At the DFT (PBE) level, the (100) facet of Al1 Bi1 Ni1 Pd1 (Pmn2_1, No. 31) (4.2-Å-thick slab) shows a density of states within about 0.2 eV of the Fermi level of 0.529 states/eV per atom.
At the PET-MAD-S 1.6 (machine-learned potential) level, Ge1 Pd5 Pt3 Si7 (Pm, No. 6) shows a bulk modulus of 156 GPa.
According to DFT (r2SCAN), Re substituting for Mo in W2MoSi6 (C222) (1 in 4) has a substitution energy of 1.26 eV.
At the PBE0@PBE level, a P_{Ga}⁰ center in wurtzite GaP (-1.5% biaxial strain in the (0001) plane, 36-atom supercell) shows a computed widest gap near the Fermi level of 1.143 eV and a computed gap between filled and empty levels of 1.143 eV. Experiment gives GaP (P63mc) a band gap of 2.19 eV (nanostructure, film, 10 K, photoluminescence excitation).
According to PBE+D3(BJ), a two-dimensional structure of S2 V1 (P6_3/mmc, No. 194) (4 layers thick) has a work function of 5.96 eV.
According to DFT (PBE), the (010) facet of Hf1 O4 Zr1 (Pc, No. 7) (10.6-Å-thick slab) has an electron affinity of 3.05 eV.
At the DFT (r2SCAN) level, Cd2 Se3 Te1 Zn2 (R3m, No. 160) (remark: doubtful: it includes the strain energy of another functional's geometry) shows an energy of mixing from CdZnTe2 and CdZnSe2 in the R3m structure of 34.88 meV/atom.
According to DFT (PBEsol), the (10-10) facet of Ni1 Pd1 (R-3m, No. 166) (4.6-Å-thick slab) has a magnetic moment of 0.58 μB per atom.
According to WC, Pd1 Ru1 Si4 (R-3m, No. 166) (remark: doubtful) has a density of states within about 0.4 eV of the Fermi level of 0.352 states/eV per atom.
According to DFT (PBEsol), the (001) facet of Al1 N1 (Fm-3m, No. 225) (16.2-Å-thick slab) has a surface energy of 1.55 J/m².
At the DFT (PBE) level, the (100) facet of Co1 Ni1 Si4 (Pmmn, No. 59) (5.7-Å-thick slab) shows a mean distance to the nearest neighbour of 2.314 Å, a distance between the film's outermost nuclei of 3.913 Å and a shortest distance between two atoms of 2.298 Å.
According to DFT (PBEsol), the (001) surface of Ni3Sn4 (C2/m) (15.0 Å film) has a work function of 4.36 eV.
According to DFT (r2SCAN), the (110) facet of B2 TiRu (6.5-Å-thick slab) has a mean distance to the nearest neighbour of 2.611 Å, a distance between the film's outermost nuclei of 4.328 Å and a shortest distance between two atoms of 2.568 Å.
At the DFT (PBE) level, the (001) facet of In1 S2 Se2 Ta1 (P2_1/c, No. 14) (6.3-Å-thick slab) (remark: doubtful: it includes the strain energy of another functional's geometry) shows a surface energy of 0.14 J/m².
According to SCAN, a Vac_{Mo}⁰ center (site 2 of 2) in Mo2 S7 Se1 Ta2 (P3m1, No. 156) (36 atoms per supercell, pure elements as reference) (remark: doubtful: it includes the strain energy of another functional's geometry) has a formation energy of 6.11 eV.
According to DFT (PBEsol), N2 O1 Si1 Ti1 (Cc, No. 9) has a shear modulus (Hill average) of 44.34 GPa, a Young's modulus (Hill average) of 117.0 GPa, a Poisson's ratio (Hill average) of 0.320, a longitudinal speed of sound in a polycrystal of 7.692 km/s and a transverse speed of sound in a polycrystal of 3.960 km/s.